Computed values

Within PBEsol, Ni2MgSb [Fm-3m] is found to have a resistivity at 300 K of 19.3 μΩ cm.
Within PBEsol, CaMg6Sc [P-6m2] is found to have a resistivity at 300 K of 19.8 μΩ cm.
Within r2SCAN, LiNiP [P4/nmm] (on the lattice of RhNiP) is found to have a resistivity at 300 K of 22.4 μΩ cm.
Within PBEsol, NiPtAl2 [Fm-3m] is found to have a resistivity at 300 K of 10.1 μΩ cm.
Within PBEsol, HfTiWSn [P4mm] is found to have a resistivity at 300 K of 32.9 μΩ cm.
Sc2MoC2 [C2/c] was studied in PBEsol, where its resistivity at 300 K equals 36.6 μΩ cm.
BaAlAuGa2 [Imm2] was studied in r2SCAN, where its resistivity at 300 K equals 22.3 μΩ cm.
Y2SiTe [I41/amd] (on the lattice of Y2SiSe) was studied in PBEsol, where its resistivity at 300 K equals 27.5 μΩ cm.
Within PBEsol, Hf4RhCu [P4/mmm] is found to have a resistivity at 300 K of 24.3 μΩ cm.
Within r2SCAN, PtAg [P63/mmc] is found to have a resistivity at 300 K of 4.3 μΩ cm.
ZrAuAl [P63mc] (on the lattice of ZrAuGa) was studied in PBEsol, where its resistivity at 300 K equals 40.9 μΩ cm.
Within PBEsol, ZrIrRhIn [I-4m2] is found to have a resistivity at 300 K of 10.1 μΩ cm.
Sc4ZrRh [P4/mmm] was studied in PBEsol, where its resistivity at 300 K equals 66.6 μΩ cm.
YNi2B2C (yttrium nickel borocarbide) [I4/mmm] (+2.4% biaxial strain in the (100) plane, other dimensions held) was studied in PBEsol, where its resistivity at 300 K equals 36.2 μΩ cm. Measurements on unstrained YNi2B2C (I4/mmm) find a resistivity of 50 μΩ cm (polycrystal, 300 K, four-probe).
Within PBEsol, MgMo2Pt3 [P4/mmm] is found to have a resistivity at 300 K of 26.0 μΩ cm.
Within r2SCAN, LaRhNiGa2 [I-4m2] is found to have a resistivity at 300 K of 39.1 μΩ cm.